First-principles data

Zr2Ta2Pt4SiGe3 (Pm), 1 + 1 superlattice; PET-OMAD-S (machine-learned potential); volume 16.0 Å³ per atom
TaTi (P4/mmm), 3 + 3 superlattice; DFT (r2SCAN); density 10.80 g/cm³; mean distance to the nearest neighbour 2.830 Å; lattice constant a 3.360 Å; lattice constant c 9.353 Å; mean distance from Ta to its 8 nearest neighbours 2.866 Å; mean distance from Ti to its 8 nearest neighbours 2.817 Å
AgAuF4 (Pmmn), 2 + 2 superlattice; r2SCAN+D3(BJ); volume 14.7 Å³ per atom; vs measured: AgAuF4 (I4/mcm): volume = 15.12 Å³/atom (diffraction)
MgAuB$_4$ (P6/mmm), periodic 2/2 multilayer; DFT (r2SCAN); density 7.243 g/cm³; mean distance to the nearest neighbour 2.022 Å; lattice constant a 3.053 Å; lattice constant c 15.02 Å; mean distance from Mg to its 12 nearest neighbours 2.462 Å; mean distance from Au to its 12 nearest neighbours 2.694 Å
Ca$_2$In$_2$S$_5$, ultrathin sheet; r2SCAN+D3(BJ); ionization energy 5.88 eV
HfIrNiSi3 (R3m); DFT (r2SCAN); density of states within about 0.4 eV of the Fermi level 0.273 states/eV per atom
TbYCuInC (Pmmm), 3 + 3 superlattice; DFT (r2SCAN); magnetic moment 1.24 μB per atom
Ti$_2$Si (P4/nmm); DFT (r2SCAN); lattice constant a 3.649 Å; lattice constant c 7.058 Å; density 4.376 g/cm³; mean distance to the nearest neighbour 2.596 Å; mean distance from Ti to its 5 nearest neighbours 2.618 Å